We ran r²SCAN on AuInO (space group No. 67) (at 9 GPa) and found that its lattice constant a is 6.004 Å, its lattice constant b is 8.591 Å, its lattice constant c is 4.048 Å, its density is 10.43 g/cm³, its mean distance to the nearest neighbour is 2.097 Å and its shortest distance from In to its first shell of neighbours is 2.251 Å. We ran PBEsol on a sheet of Sn3ZnO4 and found that its lattice constant a is 4.006 Å, its lattice constant b is 7.245 Å, its mean distance to the nearest neighbour is 2.080 Å and its height between the outermost atoms is 2.383 Å. When GaCuO$_2$ (space group No. 156) is calculated with PBE+D3(BJ), the lattice constant a is 3.211 Å, the lattice constant c is 15.80 Å, the density is 5.837 g/cm³, the mean distance to the nearest neighbour is 1.923 Å, the shortest distance from Cu to its first shell of neighbours is 1.855 Å and the longest distance from Cu to its first shell of neighbours is 2.104 Å. When GaCuO2 (R-3m) is measured, the density is 6.034 g/cm³ (X-ray). When Mo$_5$B$_2$Si (T2) (at 10 GPa) is calculated with PBEsol, the lattice constant a is 5.937 Å, the lattice constant c is 10.89 Å, the density is 9.164 g/cm³, the mean distance to the nearest neighbour is 2.268 Å, the shortest distance from B to its first shell of neighbours is 2.045 Å and the longest distance from B to its first shell of neighbours is 2.361 Å. In experiments on Mo5B2Si (T2, I4/mcm) at ambient pressure, the density is 8.81 g/cm³. In experiments on Mo5B2Si (I4/mcm) at ambient pressure, a = 6.001, c = 11.022 Å (powder X-ray diffraction). We ran PBEsol on HfN (space group Fm-3m) (at 9 GPa) and found that its lattice constant a is 4.453 Å, its density is 14.48 g/cm³, its mean distance to the nearest neighbour is 2.226 Å and its mean distance from the Hf site to its 6 nearest neighbours is 2.226 Å. In experiments on HfN (Fm-3m) at ambient pressure, the density is 14 g/cm³. In experiments on HfN (rocksalt, Fm-3m) at ambient pressure, a = 4.521 Å (diffraction). We ran PBE+U on V$_4$Na$_2$O$_9$ (space group No. 12) and found that its lattice constant a is 16.99 Å, its lattice constant b is 3.826 Å, its lattice constant c is 11.93 Å and its β of the conventional cell is 106.0 °. When WSnO$_5$ (space group No. 8) (+0.75% biaxial strain in the (001) plane) is calculated with r²SCAN, the lattice constant a is 12.62 Å, the lattice constant b is 7.213 Å, the lattice constant c is 7.124 Å, the density is 7.046 g/cm³, the mean distance to the nearest neighbour is 1.906 Å and the shortest distance from Sn to its first shell of neighbours is 1.912 Å. When AlGaNP (space group No. 25) is calculated with PBE, the lattice constant a is 3.510 Å, the lattice constant b is 3.576 Å, the lattice constant c is 4.951 Å, the density is 3.786 g/cm³ and the mean distance to the nearest neighbour is 2.085 Å. When α-As (-1.2% uniaxial strain along [1-100]) is calculated with PBE+D3(BJ), the lattice constant a is 3.759 Å, the lattice constant c is 10.12 Å, the density is 5.979 g/cm³, the mean distance to the nearest neighbour is 2.523 Å, the shortest distance from As to its first shell of neighbours is 2.523 Å and the longest distance from As to its first shell of neighbours is 2.538 Å. Experimentally, unstrained As (grey metallic (rhombohedral), R-3m) has a density of 5.72 g/cm³. Experimentally, unstrained As (α (metallic, rhombohedral), R-3m) has a = 3.76, c = 10.548 Å (299 K). When Cd$_4$CaSrSb$_4$ (space group No. 164) (-1% biaxial strain in the (0001) plane) is calculated with PBEsol, the lattice constant a is 4.627 Å, the lattice constant c is 15.34 Å, the density is 6.214 g/cm³, the mean distance to the nearest neighbour is 2.930 Å, the shortest distance from Ca to its first shell of neighbours is 3.202 Å and the longest distance from Ca to its first shell of neighbours is 3.202 Å. When Ag$_2$KPS$_4$ (space group No. 121) is calculated with PBEsol, the lattice constant a is 6.508 Å, the lattice constant c is 8.291 Å, the density is 3.915 g/cm³ and the mean distance to the nearest neighbour is 2.315 Å. Experimentally, it has a = 6.647, c = 8.169 Å (diffraction). When ordered Ga$_{0.125}$Al$_{0.875}$N (space group No. 156) (at 4.5 GPa) is calculated with PBE, the lattice constant a is 3.117 Å, the lattice constant c is 20.03 Å, the density is 3.652 g/cm³, the mean distance to the nearest neighbour is 1.894 Å, the shortest distance from Ga to its first shell of neighbours is 1.922 Å and the longest distance from Ga to its first shell of neighbours is 1.974 Å.